AgLaW₂Se₈ (silver lanthanum tungsten selenide) (I4̄, No. 82) by HSE06@PBE (remark: doubtful: the step to a band edge, which was taken from another method's bands, may not hold here) → calculated bandgap energy 0.75 eV
ordered Zn₀.₅Cd₀.₅Te (P3m1, No. 156), -2.25% uniaxial strain parallel to [112̄0] by optB88-vdW → calculated bandgap energy 0.46 eV
beta-quartz GeO2 (P6222) by DFT-r2SCAN (remark: doubtful) → E − E(P63/mmc) -59.40 meV per atom
PbAl₂ZrO₆ (lead aluminum zirconium oxide) (I4̄2m, No. 121) by DFT-PBEsol → unit-cell parameter a 5.215 Å, unit-cell parameter c 7.578 Å, mass density 7.225 g/cm3, average nearest-neighbor distance ⟨d_NN⟩ 1.994 Å
ordered Ge₀.₈₇₅Si₀.₁₂₅ (Pmn2₁, No. 31) by DFT-r2SCAN → S-wave velocity of the polycrystalline material 3.404 km/s, θ_D from elastic constants 396.6 K
ordered Cd₀.₅Hg₀.₅Se₀.₅Te₀.₅ (R3m, No. 160), uniaxial ε_[0001] = +1%, ε_⊥ = 0 by DFT-PBE → calculated bandgap energy 0.00 eV
BaRu₃O₆ (barium ruthenium oxide) (R3m, No. 160), cell parameters taken from BaNb₃O₆ by DFT-PBEsol → average nearest-neighbor distance ⟨d_NN⟩ 1.981 Å, mean distance between the ruthenium site and the 6 closest atoms 2.208 Å
BiCuTeSe (Pmc2₁, No. 26), (100) in-plane biaxial strain of +3% by DFT-PBE (remark: doubtful) → average DOS within approximately ±0.2 eV of the Fermi level 0.095 states/eV per atom
ScGe₂SbTe₅ (P3m1, No. 156), (0001) in-plane biaxial strain of -2.4% by DFT-HSE06 → calculated bandgap energy 0.61 eV
Ag₂YInTe₄ (silver yttrium indium telluride) (I4̄, No. 82) by DFT-r2SCAN (remark: doubtful) → reciprocal of the direction-averaged inverse hole effective mass 0.702 m_e
cadmium monosulfide (CdS) (P6₃mc, No. 186), cell parameters taken from CdSe by DFT-PBE → C13 12.39 GPa, C33 55.81 GPa, C44 16.14 GPa, Poisson's ratio (Voigt–Reuss–Hill average) 0.230, longitudinal wave speed c_L in a polycrystal 3.580 km/s, S-wave velocity of the polycrystalline material 2.119 km/s [lab value: unstrained CdS (P63mc): C13 47.9 GPa, C44 14.9 GPa, Poisson's ratio 0.38, longitudinal speed of sound 4.5 km/s (300 K); unstrained CdS (greenockite, P63mc): C33 94.8 GPa (single crystal, 298 K, constant electric field); unstrained CdS (wurtzite, P63mc): transverse speed of sound 1.84 km/s]
boron monoarsenide (BAs) (F4̄3m, No. 216), cell parameters taken from BP by DFT-r2SCAN → average nearest-neighbor distance ⟨d_NN⟩ 1.962 Å, mean distance between the arsenic site and the 4 closest atoms 1.962 Å
Cu2InAl3 (Fmm2), +1.5% shear strain between [001] and [010] by DFT-PBEsol → average DOS within approximately ±0.2 eV of the Fermi level 0.348 states/eV per atom, energy difference ΔE with respect to the unstrained lattice 0.598 meV per atom, tangential stress 0.769 GPa
TlI (Fm-3m) by GW (G₀W₀@PBE) → calculated bandgap energy 3.32 eV [lab value: TlI (Cmcm): band gap 2.79 eV]
ordered Sc₀.₅In₀.₅N (R3̄m, No. 166) by DFT-PBE → calculated E_g^dir 2.295 eV
zirconium orthogermanate (ZrGeO₄) (I4̄m2, No. 119), (110) in-plane biaxial strain of +3% by DFT (LDA) → static dielectric constant κ 12.3
CSi3O8 (Cmmm) by SevenNet-0+D3(BJ) (machine-learned potential) → frequency of the lowest Γ-point optical mode (negative values denote imaginary frequencies) -880.9 cm^-1
intermetallic IrRu₂ (I4/mcm, No. 140) by revPBE → average DOS within approximately ±0.4 eV of the Fermi level 1.391 states/eV per atom
TaWTe4 (P-6m2), -2% biaxial strain in the (0001) plane by DFT (LDA) → average DOS within approximately ±0.2 eV of the Fermi level 0.640 states/eV per atom, energy difference ΔE with respect to the unstrained lattice 11.56 meV per atom, average in-plane stress (tensile positive) -3.635 GPa
NaVOF3 (C2/m) by PBE+U → average volume per atom 13.6 Å³ per atom
HfNiSi₂ (hafnium nickel silicide) (Pmma, No. 51), pressure: 12 GPa by DFT-r2SCAN → average volume per atom 13.9 Å³ per atom
Bi₃TiAl₂O₉ (bismuth titanium aluminum oxide) (P4/mmm, No. 123), pressure: 4 GPa by DFT (LDA) → average volume per atom 10.7 Å³ per atom
tantalum monophosphide (TaP) (I4₁md, No. 109), -0.8% uniaxial strain parallel to [100] by DFT-r2SCAN → average volume per atom 15.7 Å³ per atom
WSSe (Cm, No. 8), (100) in-plane biaxial strain of -1.6% by PBE+D3(BJ) → calculated bandgap energy 0.85 eV [lab value: WSSe (P3m1): optical gap 1.84 eV (film, 1 layer, photoluminescence band centre)]